The (017) facet of Pd-Pt compound PdPt<sub>4</sub> (space group #71) was studied in r2SCAN meta-GGA, where its WF equals 5.46 eV.
Within r2SCAN meta-GGA, Al<sub>2</sub>SbP (space group #122) is found to have an E<sub>form</sub> of -0.48 eV per atom.
zinc blende GaN (space group #216) (no spin) was studied in r²SCAN+rVV10, where its volume equals 11.3 Å^3/atom. Measurements on GaN (P63mc) find a volume of 11.52 Å³/atom (diffraction).
The (211) facet of Zr-Cu-In compound Zr<sub>2</sub>Cu<sub>2</sub>In (space group #136) was studied in r2SCAN meta-GGA, where its surface energy per unit area equals 1.86 J/m2.
Within r2SCAN meta-GGA, the (10-14) facet of Ba<sub>3</sub>Ru<sub>2</sub>O<sub>9</sub> (barium ruthenium oxide) (space group #166) (slab: large) is found to have a meta-GGA (r2SCAN) adsorption energy for *H of -1.74 eV, a meta-GGA (r2SCAN) adsorption energy for *S of -0.05 eV and an E<sub>ads</sub>(H) − E<sub>ads</sub>(S) (r2SCAN) of -1.69 eV.
Mg<sub>2</sub>Rh<sub>3</sub>Si (magnesium rhodium silicide) (space group #65) was studied in r2SCAN meta-GGA, where its G equals 89 GPa and its Young's modulus of elasticity equals 226 GPa.
Within r2SCAN meta-GGA, the Hf-Be-Ga compound Hf<sub>2</sub>Be<sub>2</sub>Ga (space group #127) is found to have an E<sub>form</sub> of -0.40 eV per atom.
ReBe<sub>8</sub>Sn<sub>3</sub>Si<sub>4</sub>P<sub>16</sub> (space group #82) was studied in r2SCAN meta-GGA, where its largest atom-resolved magnetic moment equals 0.43 Bohr magnetons, its μ_0M_s equals 0.00 T and its lowest energy among non-FM spin configurations, referenced to FM equals -24 meV per magnetic atom.
Within r²SCANh, NaAg<sub>7</sub>B<sub>24</sub>O<sub>40</sub> (space group #1) is found to have a volume of 9.2 Å^3/atom.
Within r2SCAN meta-GGA, LuRh<sub>3</sub>B (lutetium rhodium boride) (space group #221) is found to have an incompressibility of 204 GPa.
A neutral vacancy on the Te sublattice (V<sub>Te</sub>) in TlY<sub>3</sub>Te<sub>2</sub> (thallium yttrium telluride) (space group #71) (Te-rich) was studied in r²SCAN+rVV10, where its defect formation enthalpy ΔH<sub>f</sub> equals 4.44 eV.
the Rh-In-Al compound Rh<sub>2</sub>InAl (space group #123) was studied in r2SCAN meta-GGA, where its E<sub>form</sub> equals -0.82 eV per atom.
Within r2SCAN meta-GGA, the Ti-Pt-Cu compound TiPt<sub>2</sub>Cu (space group #123) is found to have a volume of 14.3 Å^3/atom.
the Zr-Cu compound Zr<sub>4</sub>Cu<sub>3</sub> (space group #139) (no spin) was studied in r2SCAN meta-GGA, where its volume equals 18.1 Å^3/atom.
Zn<sub>2</sub>BeO<sub>3</sub> (zinc beryllium oxide) (space group #36) was studied in r²SCAN+rVV10, where its incompressibility equals 175 GPa.
Within r2SCAN meta-GGA, the NiGeSb(100) surface (space group #14) (another cut, no spin) is found to have a WF of 4.64 eV.
The (31-1) surface of Nb2NiSi2 (space group C2/m) was studied in r2SCAN meta-GGA, where its molecular H<sub>2</sub> adsorption energy (DFT, r2SCAN) equals -0.70 eV.
A neutral vacancy on the O sublattice (V<sub>O</sub>) in CaRuO<sub>4</sub> (calcium ruthenium oxide) (space group #60) was studied in r2SCAN meta-GGA, where its ΔM<sub>tot</sub> per vacancy equals 2 Bohr magnetons.
the tetragonal InTe(100) surface was studied in RPBE, where its surface energy per unit area equals 0.03 J/m2.
Within r²SCAN+D4, the (041) facet of ZrSe<sub>5</sub> (zirconium selenide) (space group #63) is found to have a surface energy per unit area of 0.22 J/m2.
Within r²SCAN+rVV10, the (010) facet of ScGe<sub>2</sub> (scandium germanide) (space group #63) is found to have a surface energy per unit area of 1.34 J/m2.
Within the study of a defect in HSE06 (with r²SCAN's lattice and size correction), substitutional Sr on the La site (Sr<sub>La</sub>) in LaMo<sub>2</sub>SbO<sub>9</sub> (space group #15) is found to have an E<sub>C</sub> − E<sub>D</sub> (HSE06) of 3.36 eV, a defect acceptor charge transition level (CTL) relative to E<sub>V</sub> from the HSE06 hybrid functional of 1.05 eV and a deepest defect energy level above the VBM or below the CBM, whichever is closer (DFT-HSE06) of 1.05 eV.
Within r2SCAN meta-GGA, the (3-2-12) facet of Hf-Rh compound Hf<sub>3</sub>Rh<sub>4</sub> (space group #148) is found to have a WF of 4.34 eV.
BaGa<sub>12</sub>O<sub>19</sub> (barium gallium oxide) (space group #186) was studied in r2SCAN meta-GGA, where its depth of the in-gap state of the self-trapped hole equals 1.53 eV and its hole self-trapping energy equals 0.611 eV.
Within r2SCAN meta-GGA, the Fe-Ni compound Fe<sub>5</sub>Ni (space group #65) is found to have an E<sub>form</sub> of -0.05 eV per atom.
FeB<sub>2</sub> (iron boride) (space group #62) was studied in r2SCAN meta-GGA, where its computed band gap equals 0.54 eV.
Within r2SCAN meta-GGA, the (11-1) surface of MgRuO4 (space group P2/c) is found to have a surface energy per unit area of 0.86 J/m2.
Within r²SCAN+U, Sr2CoNbO6 (space group Fm-3m) is found to have a magnetization M of 0.00 μ_B/atom.
Within r2SCAN meta-GGA, EuIrGa3 (space group Pm-3m) is found to have a magnetization M of 0.45 μ_B/atom.
Y<sub>4</sub>As<sub>3</sub> (yttrium arsenide) (space group #220) was studied in r²SCAN+D4 (remark: the magnetic order is undecided), where its magnetization M equals 0.29 μ_B/atom.
the TbCrTeO<sub>6</sub>(11-24) surface (space group #163) was studied in r²SCAN+U, where its surface energy per unit area equals 1.41 J/m2.
1T-VSe<sub>2</sub> (space group #164) (double counting: fixed, kelvin: 600) was studied in r²SCAN+DMFT at 600 K with a fixed double counting, where its minimum of the magnetic-ion character at the VBM and at the CBM (DMFT, 0 if gapless or if the gap is set by a wide band) equals 0.00 %.